InAlP2 (I-42d)
functional: HSEsol
computed band-gap energy: 2.23 eV
lab value: Al0.5In0.5P (alloy, F-43m): smallest direct gap 2.69 eV (film, 5 K)

half-Heusler lithium zinc nitride, at the r2SCAN geometry
functional: r2SCANh
computed band-gap energy: 1.75 eV
lab value: band gap 1.98 eV (photoacoustic spectroscopy)

KYbW2O8 (C2/c)
functional: PBE+U
lattice parameter a: 10.895 Å
unit-cell parameter b: 10.493 Å
cell parameter along the c axis: 7.555 Å
unit cell parameter beta: 131.23 degrees

α-manganese arsenide
functional: r2SCAN
atomic volume: 17.4 A^3/atom
lab value: MnAs (Pnma): volume 16.73 Å³/atom (diffraction)

cubic Laves phase LuFe2
functional: r2SCAN+rVV10
atomic volume: 15.4 A^3/atom

AlB2-type manganese diboride
functional: B3LYP
lattice parameter a: 3.027 Å
cell parameter along the c axis: 3.185 Å
lab value: a = 3.006, c = 3.037 Å (powder X-ray diffraction)

tetragonal zirconia, at the r2SCAN geometry
functional: PBEsol
remark: on the structure from r²SCAN
optical dielectric constant: 5.56
lab value: electronic permittivity 4.9 (tetragonal, average over directions)

α-strontium metasilicate
functional: revTPSS
atomic volume: 15.1 A^3/atom
lab value: volume 14.92 Å³/atom (293 K, diffraction)

CuAu-I-type platinum manganese
functional: PBE
ΔE_f: -0.47 eV/atom

Ba2NiWO6 (Fm-3m)
functional: vdW-DF3-opt2
atomic volume: 13.1 A^3/atom
lab value: volume 13.12 Å³/atom (diffraction)

cubic La2O3 (Ia-3)
functional: PBEsol
ΔE_f: -3.46 eV/atom
lab value: La2O3 (A-type hexagonal, P-3m1): formation enthalpy -1793.7 kJ/mol

layered lithium cobalt oxide
functional: r2SCANh
lattice parameter a: 2.796 Å
cell parameter along the c axis: 13.951 Å
lab value: a = 2.817, c = 14.045 Å (layered rhombohedral)